Within DFT-r2SCAN, Fe1 Ga6 Ni4 in No. 71 is found to have a volume of 12.7 Å³ per atom.
Na4MoSe5 in P-1 was studied in DFT-r2SCAN, where its volume equals 29.1 Å³ per atom.
Within r2SCAN+rVV10, Cu3 Sb2 in No. 62 is found to have a net magnetic moment of 0.00 μB per atom.
Within DFT-r2SCAN, Fe1 Mn2 Tc1(100) surface in No. 47 is found to have a surface energy of 2.29 J/m².
Ba2BiCoO5 in Ima2 was studied in r2SCAN+U, where its net magnetic moment equals 0.00 μB per atom.
Cr3Ge in Pm-3n was studied in DFT-PBEsol, where its volume equals 11.6 Å³ per atom.
When FeO (R-3m) is measured, the volume is 10.07 Å³/atom (8 K, diffraction). Within r2SCAN+U, FeO (iron(II) oxide) in No. 71 is found to have a volume of 10.2 Å³ per atom.
Within r2SCAN+rVV10, Gd1 La3 O1 in No. 221 is found to have a bulk modulus of 50 GPa.
Within DFT-r2SCAN, Cu1 Sc1 Sn1(100) surface in No. 216 is found to have a surface energy of 1.46 J/m².
CuRu2OI6 in P2/c was studied in r2SCAN+rVV10, where its density equals 5.92 g/cm³, its energy above competing phases equals 61 meV/atom, its cohesive energy equals 3.17 eV/atom and its states at Fermi level equals 0.30 per eV per atom.
Within DFT-r2SCAN, Ge1 O2 Si2 in No. 1 is found to have a volume of 16.7 Å³ per atom.
Within DFT-r2SCAN, Hf1 O5 Sr3 in No. 118 is found to have a density of 6.04 g/cm³, an energy above competing phases of 46 meV/atom and a cohesive energy of 6.19 eV/atom.
Bi1 Cr1 Mg2 in No. 63 was studied in r2SCAN+rVV10, where its formation energy equals -0.12 eV per atom.
Within r2SCAN+rVV10, Ag1 Au1 C1 F6 in No. 1 is found to have a net magnetic moment of 0.00 μB per atom.
Within DFT-r2SCAN, Zr2O in Pnnm is found to have a density of 6.92 g/cm³, a cohesive energy of 6.70 eV/atom and a states at Fermi level of 0.387 per eV per atom.
N1 Sb1 Sc1 in No. 99 was studied in r2SCAN+rVV10, where its calculated band gap equals 0.00 eV.
Within r2SCAN+rVV10, Co1 Nb4 Si1 Te4 in No. 72 is found to have a largest atomic moment of 1.76 μB, a magnetisation of 0.00 T, a size of the spin polarisation at Fermi level of 0.00 % and a lead of parallel spins over the best other order of -15 meV per magnetic atom.
In1 O3 Ti1 in No. 194 was studied in r2SCAN+U, where its formation energy equals -2.46 eV per atom.
Within DFT-HSE06, Ge (germanium) in No. 4 is found to have a calculated least direct gap of 0.64 eV.
Within r2SCAN+U, Fe2O(PO4) in I41md is found to have a largest altermagnetic splitting of 0.56 eV, a mean altermagnetic splitting of 0.209 eV and a lead of the best altermagnetic order over the best other of 24.1 meV per magnetic atom.
Within DFT-r2SCAN, Mn3 V1 in No. 71 is found to have a density of 6.30 g/cm³, an energy above competing phases of 20 meV/atom, a cohesive energy of 3.69 eV/atom and a states at Fermi level of 0.65 per eV per atom.
The (107) surface of Co2Be in I4/mmm was studied in DFT-r2SCAN, where its surface energy equals 2.73 J/m².
Within DFT-r2SCAN, B20-type manganese monogermanide is found to have a density of 7.40 g/cm³, a cohesive energy of 3.62 eV/atom and a states at Fermi level of 0.409 per eV per atom.
Mg1 N4 Sn5 in No. 25 was studied in r2SCAN+rVV10, where its volume equals 22.9 Å³ per atom.